First-principles data

## Cu2Th [P6/mmm, no. 191]
PBEsol results
unit cell dimension a: 4.347 Å
c: 3.407 Å
crystal density: 10.70 g/cm³
mean nearest-neighbor separation: 2.684 Å
lab value: a = 4.37, c = 3.45 Å (diffraction)

## GaN, sheet
PBE results
unit cell dimension a: 3.211 Å
mean nearest-neighbor separation: 1.854 Å
height difference Δz between the highest and lowest atoms: 0.000 Å

## Ba2SrTi3O9 [Cm]
PBEsol results
unit cell dimension a: 5.623 Å
b: 16.82 Å
c: 3.955 Å
crystal density: 5.771 g/cm³
mean nearest-neighbor separation: 2.066 Å
conventional unit cell angle β: 90.10 degrees

## 2H-AlCuO2 [P6_3/mmc, no. 194], -3.6% biaxial strain in the (0001) plane
PBE results
unit cell dimension a: 2.778 Å
c: 11.52 Å
crystal density: 5.284 g/cm³
mean nearest-neighbor separation: 1.885 Å
shortest Al–neighbor distance in the first coordination shell: 1.888 Å
distance from aluminum to the furthest atom in its first coordination sphere: 1.888 Å
lab value: unstrained AlCuO2 (P63/mmc): a = 2.863, c = 11.314 Å; unstrained AlCuO2 (rhombohedral, R-3m): density 5.104 g/cm³ (X-ray)

## CeScSi-type TiGdGe, -1% biaxial strain in the (001) plane
PBEsol results
unit cell dimension a: 3.962 Å
c: 15.57 Å
crystal density: 7.546 g/cm³
mean nearest-neighbor separation: 2.791 Å
shortest Gd–neighbor distance in the first coordination shell: 2.939 Å
distance from gadolinium to the furthest atom in its first coordination sphere: 3.620 Å
lab value: unstrained TiGdGe (I4/mmm): a = 4.067, c = 15.475 Å (diffraction)

## ordered Sn0.5Ge0.5 [I-4m2, no. 119], at 2 GPa
PBEsol results
unit cell dimension a: 5.397 Å
c: 3.006 Å
crystal density: 7.257 g/cm³
mean nearest-neighbor separation: 2.801 Å
shortest Sn–neighbor distance in the first coordination shell: 2.801 Å
distance from tin to the furthest atom in its first coordination sphere: 3.006 Å

## 1T-TiSe2, -2.4% biaxial strain in the (0001) plane
PBE+D3(BJ) results
unit cell dimension a: 3.398 Å
c: 5.943 Å
crystal density: 5.751 g/cm³
mean nearest-neighbor separation: 2.526 Å
shortest Se–neighbor distance in the first coordination shell: 2.526 Å
distance from selenium to the furthest atom in its first coordination sphere: 2.526 Å
lab value: unstrained TiSe2 (CdI2 type, P-3m1): a = 3.53, c = 6 Å; unstrained TiSe2 (hexagonal, P-3m1): density 5.26 g/cm³

## Nb3W2 [Fmmm, no. 69]
PBEsol results
unit cell dimension a: 3.204 Å
b: 4.530 Å
c: 22.94 Å
crystal density: 12.90 g/cm³
mean nearest-neighbor separation: 2.741 Å
shortest W–neighbor distance in the first coordination shell: 2.692 Å

## MoZrN2 [P-6m2, no. 187], at 2.5 GPa
PBEsol results
unit cell dimension a: 2.969 Å
c: 5.553 Å
crystal density: 8.430 g/cm³
mean nearest-neighbor separation: 2.171 Å
shortest Mo–neighbor distance in the first coordination shell: 2.135 Å
distance from molybdenum to the furthest atom in its first coordination sphere: 2.135 Å

## Al7As4Sb3 [R3m, no. 160], -0.5% biaxial strain in the (0001) plane
PBE results
unit cell dimension a: 4.183 Å
c: 72.34 Å
crystal density: 3.881 g/cm³
mean nearest-neighbor separation: 2.532 Å
shortest Al–neighbor distance in the first coordination shell: 2.485 Å
distance from aluminum to the furthest atom in its first coordination sphere: 2.682 Å

## ordered Mg0.5Zn0.5SiO3 [Cm, no. 8], -1% uniaxial strain along [010]
PBEsol results
unit cell dimension a: 12.80 Å
b: 2.869 Å
c: 5.613 Å
crystal density: 3.956 g/cm³
mean nearest-neighbor separation: 1.703 Å
shortest Si–neighbor distance in the first coordination shell: 1.601 Å

## GeGaSbTe4, sheet
PBE results
unit cell dimension a: 4.201 Å
mean nearest-neighbor separation: 2.917 Å
height difference Δz between the highest and lowest atoms: 10.52 Å
shortest Ga–neighbor distance in the first coordination shell: 2.769 Å
distance from gallium to the furthest atom in its first coordination sphere: 3.113 Å

## Nb2TaZrN4 [Pmm2, no. 25], -3% biaxial strain in the (001) plane
r²SCAN results
unit cell dimension a: 2.922 Å
b: 5.403 Å
c: 5.331 Å
crystal density: 10.14 g/cm³
mean nearest-neighbor separation: 2.176 Å
shortest Ta–neighbor distance in the first coordination shell: 2.184 Å

## CuNdLaO4 [I4mm, no. 107], -0.8% uniaxial strain along [110]
PBE results
unit cell dimension a: 3.971 Å
c: 12.32 Å
crystal density: 7.017 g/cm³
mean nearest-neighbor separation: 2.188 Å
shortest Cu–neighbor distance in the first coordination shell: 1.986 Å
distance from copper to the furthest atom in its first coordination sphere: 1.986 Å

## ordered InP0.5Sb0.5 [R3m, no. 160]
r²SCAN results
unit cell dimension a: 4.402 Å
c: 21.68 Å
crystal density: 5.235 g/cm³
mean nearest-neighbor separation: 2.632 Å
shortest P–neighbor distance in the first coordination shell: 2.557 Å
distance from phosphorus to the furthest atom in its first coordination sphere: 2.650 Å

## LiC [Immm, no. 71], +4.5% biaxial strain in the (001) plane
PBEsol results
unit cell dimension a: 3.749 Å
b: 5.049 Å
c: 5.263 Å
crystal density: 1.264 g/cm³
mean nearest-neighbor separation: 1.768 Å
shortest Li–neighbor distance in the first coordination shell: 2.273 Å
lab value: LiC (Immm): a = 3.656, b = 4.834, c = 5.442 Å (single crystal, powder X-ray diffraction, on the paper's own axes); unstrained LiC (orthorhombic, Immm): density 1.3 g/cm³

## Pt2Ni2SiGe3 [Pm], +1.5% biaxial strain in the (001) plane
PBEsol results
unit cell dimension a: 5.528 Å
b: 3.605 Å
c: 5.838 Å
crystal density: 10.76 g/cm³
mean nearest-neighbor separation: 2.371 Å
shortest Ge–neighbor distance in the first coordination shell: 2.325 Å

## Al2VO4F [P3_2, no. 145]
PBE+U results
unit cell dimension a: 7.207 Å
c: 6.417 Å

## WIrO5 [Amm2, no. 38], +1.6% biaxial strain in the (001) plane
r²SCAN results
unit cell dimension a: 3.841 Å
b: 3.993 Å
c: 12.32 Å
crystal density: 8.015 g/cm³
mean nearest-neighbor separation: 1.912 Å
shortest O–neighbor distance in the first coordination shell: 1.785 Å

## Ti5S8 [C2/m, no. 12], +2.4% biaxial strain in the (001) plane
r²SCAN results
unit cell dimension a: 11.81 Å
b: 7.047 Å
c: 8.264 Å
crystal density: 3.367 g/cm³
mean nearest-neighbor separation: 2.426 Å
shortest S–neighbor distance in the first coordination shell: 2.388 Å

## W2MoCo [Fm-3m], +1.6% uniaxial strain along [111]
PBEsol results
unit cell dimension a: 6.137 Å
crystal density: 15.02 g/cm³
mean nearest-neighbor separation: 2.644 Å
shortest Mo–neighbor distance in the first coordination shell: 2.647 Å
distance from molybdenum to the furthest atom in its first coordination sphere: 2.688 Å
strain averaged over the two transverse directions: -0.468 %

## theta-Al2O3
LDA results
unit cell dimension a: 11.73 Å
b: 2.903 Å
c: 5.605 Å
crystal density: 3.658 g/cm³
mean nearest-neighbor separation: 1.783 Å
conventional unit cell angle β: 104.1 degrees
lab value: a = 11.86, c = 5.63 Å (powder, X-ray diffraction, on the paper's own axes), density 3.6 g/cm³ (θ, approximate value)

## Sn [Pm-3m, no. 221]
r²SCAN results
unit cell dimension a: 3.057 Å
crystal density: 6.900 g/cm³
mean nearest-neighbor separation: 3.057 Å
lab value: Sn (A5, I41/amd): density 7.3 g/cm³ (298 K)

## ZrHf2Se3Te3 [P3m1, no. 156], +1% biaxial strain in the (0001) plane
PBE+D3(BJ) results
unit cell dimension a: 3.838 Å
c: 19.04 Å
crystal density: 7.301 g/cm³
mean nearest-neighbor separation: 2.747 Å
shortest Te–neighbor distance in the first coordination shell: 2.889 Å
distance from tellurium to the furthest atom in its first coordination sphere: 2.908 Å